C6O3N6 (P21/c): theory against experiment

Volume
- calculated, rVV10: 12.88 Å³/atom
- calculated, r²SCAN+rVV10: 12.31 Å³/atom
- calculated, HSE06+D3(BJ): 13.64 Å³/atom
- calculated, r²SCAN+D3(BJ): 12.96 Å³/atom
- measured: 13.90 Å³/atom (293 K, diffraction)